Simulation summary

Calculations on the (110) face of PtPdCu2 [Fm-3m] (6.3 Å film) with r2SCAN+SOC yield a calculated band gap of 0.0 eV.
Calculations on the (100) surface of GdRu4Sn6 [I-42m] (10.2 Å film) with PBEsol yield a calculated band gap of 0.0 eV.
With HSE06, we obtain for the (010) face of Ca3PdCu [P21/m] (6.3 Å film) a calculated band gap of 0.0 eV.
With r²SCAN, we obtain for Ti3Ir3SiGe2 [P-62m] a calculated band gap of 0.0 eV.
Calculations on a (100) surface slab of FeCo4Ge (about 15 Å thick (on the ordered crystal's own axes)) with LDA yield a calculated band gap of 0.0 eV.
With HSE06+D3(BJ), we obtain for NbSnS2Se2 [P-1] a calculated band gap of 0.0 eV.
With HSE06, we obtain for the (101) surface of VRu3Ge2 [P4/mmm] (8.5 Å film) a calculated band gap of 0.0 eV.
With SG4, we obtain for Pd2AuZn [P4/mmm] a calculated band gap of 0.0 eV.
With HSE06, we obtain for the (11-20) face of ZnHfN2 [R-3m] (8.3 Å film) a calculated band gap of 2.4 eV.
Calculations on a (11-20) surface slab of Sc2SiS (about 7 Å thick ({110} on the underlying cubic axes), with Y for the outermost Sc) with HSE06 yield a calculated band gap of 0.0 eV.
Calculations on the (100) face of Sr4Bi2O [I4mm] (9.9 Å film) with HSE06 yield a calculated band gap of 0.6 eV.
Calculations on the (100) face of Nb3W4Mo4 [C2/m] (14.3 Å film) with HSE06 yield a calculated band gap of 0.0 eV.
With r²SCAN, we obtain for Ba4In4As3P [Pm] a calculated band gap of 0.0 eV.
With HSE06, we obtain for the (11-20) surface of CoAgCu2 [R3m] (5.2 Å film) a calculated band gap of 0.0 eV.
With r²SCAN, we obtain for the (010) face of CsRb4Br5 [Immm] (10.4 Å film) a calculated band gap of 4.9 eV.
With HSE06, we obtain for the (001) face of VSnS4 [P21/c] (6.2 Å film) a calculated band gap of 1.7 eV.
Calculations on Y2Ag2SeSTe2 [Cm] with optB88-vdW yield a calculated band gap of 1.6 eV.
Calculations on BaSeS [Cmcm] with HSE06+D3 yield a calculated band gap of 1.9 eV.
Calculations on the (100) face of Zr2Pt2Ga [C2/c] (4.4 Å film) with HSE06 yield a calculated band gap of 0.0 eV.
Calculations on the (001) face of TiCoNi2Si2 [P21/m] (13.9 Å film) with HSE06 yield a calculated band gap of 0.0 eV.
Calculations on the (010) surface of Y2S3 [Pnma] (3.8 Å film) with r2SCAN+D3(BJ) yield a calculated band gap of 3.2 eV. Experiment gives bulk Y2S3 (monoclinic, P21/m) a band gap of 2.58 eV.
Calculations on the (100) face of HfMoGe [Pnma] (10.4 Å film) with HSE12s yield a calculated band gap of 0.0 eV.
Calculations on the (10-10) face of PdNiGe [P-62m] (16.1 Å film) with HSE12s yield a calculated band gap of 0.0 eV.
Calculations on BaSnO3 (barium stannate) [R-3c] with MS-B86bl yield a calculated band gap of 0.9 eV. In experiments on BaSnO3 (cubic perovskite, Pm-3m), the band gap is 3.17 eV (single crystal, 5 K, optical absorption).
Calculations on the (010) face of double perovskite Ca2FeReO6 (5.5 Å film) with HSE06 yield a calculated band gap of 2.1 eV. When bulk Ca2FeReO6 (monoclinic double perovskite, P21/c) is measured, the band gap is 0.05 eV (approximate, below 150 K, photoelectron spectroscopy).
Calculations on a (100) film of IrB (about 8 Å thick) with HSE06 yield a calculated band gap of 0.0 eV.
With r²SCAN, we obtain for the (100) face of RhPt8Pd2 [C2/m] (20.3 Å film) a calculated band gap of 0.0 eV.
Calculations on the (001) face of Au3Sn2Ge2 [C2/m] (18.7 Å film) with HSE06 yield a calculated band gap of 0.0 eV.
With HSE06@PBE, we obtain for NaCl-type sodium hydride a calculated band gap of 4.9 eV.
Calculations on NbMo3 [Immm] with PBEsol yield a calculated band gap of 0.0 eV.
With HSE06, we obtain for the (100) surface of InAl4As3Sb2 [C2] (18.8 Å film) a calculated band gap of 1.2 eV.
Calculations on Ba8As4SeS [F-43m] with HSE06 yield a calculated band gap of 1.6 eV.